Calculated properties

Calculations on Sr2TiMnO6 (Fm-3m) with PBEsol (remark: not the ground state) yield a compression modulus of 189 GPa.
With SevenNet-0 (machine-learned potential), we obtain for Nb5HfN6 (C2/m) a compression modulus of 303 GPa.
With PBEsol, we obtain for Al5NP3As (Imm2) a compression modulus of 95 GPa.
Calculations on cubic perovskite BiKO3 (Pm-3m) with PBE yield a compression modulus of 83 GPa.
Calculations on CaSrPBr (P4/mmm) with WC yield a compression modulus of 43 GPa.
Calculations on CdZnGeO4 (Imma) with SevenNet-0 (machine-learned potential) yield a compression modulus of 132 GPa.
With PET-MAD-S 1.6 (machine-learned potential), we obtain for In4GaP5 (R3m) a compression modulus of 67 GPa.
With MACE-MPA-0 (machine-learned potential), we obtain for SnTiSr2O6 (Fm-3m) (in the Ba2TiSnO6 lattice) a compression modulus of 119 GPa.
With MACE-MPA-0 (machine-learned potential), we obtain for TiHfPb2O6 (Fm-3m) a compression modulus of 173 GPa.
Calculations on CdAu (Pm-3m) (in the AuZn lattice) with PBEsol yield a compression modulus of 293 GPa.
With SevenNet-l3i5 (machine-learned potential), we obtain for TiPbSr2O6 (Fm-3m) a compression modulus of 143 GPa.
Calculations on NiCoFe (Pmm2) with SevenNet-l3i5 (machine-learned potential) yield a compression modulus of 153 GPa. As measured, NiCoFe (alloy, Fm-3m) has a bulk modulus of 177 GPa (from single-crystal sound velocities).
Calculations on CdSnAs2 (R-3m) with r2SCAN yield a compression modulus of 72 GPa.
With PET-OMat-S (machine-learned potential), we obtain for Cu2Ba3As4 (C2/m) a compression modulus of 38 GPa.
Calculations on RuZrN2 (P4/mmm) with MACE-MPA-0 (machine-learned potential) yield a compression modulus of 278 GPa.
Calculations on Hg6SSe4Te (P3m1) (in the Cd6SSe4Te lattice) with MACE-MPA-0 (machine-learned potential) yield a compression modulus of 43 GPa.
Calculations on double perovskite NbScBa2O6 (Fm-3m) with PBE yield a compression modulus of 143 GPa.
With MACE-MPA-0+D3(BJ) (machine-learned potential), we obtain for LiCaHSnO4 (P21) a compression modulus of 73 GPa.
With PET-MAD-S 1.6+D3(BJ) (machine-learned potential), we obtain for In2Ag2SeTe3 (C2) a compression modulus of 44 GPa.
Calculations on AlTi4Si3 (I4/mmm) with PET-MAD-S 1.6 (machine-learned potential) yield a compression modulus of 127 GPa.
With SevenNet-0+D3(BJ) (machine-learned potential), we obtain for Sc2AsPO8 (I-4m2) a compression modulus of 155 GPa.
Calculations on SnLiMg (F-43m) with PBE yield a compression modulus of 34 GPa.
With SevenNet-0 (machine-learned potential), we obtain for NbHfO4 (P2_1/c) a compression modulus of 204 GPa.
Calculations on NbTaLa2O8 (P2) with MACE-MPA-0+D3(BJ) (machine-learned potential) yield a compression modulus of 139 GPa.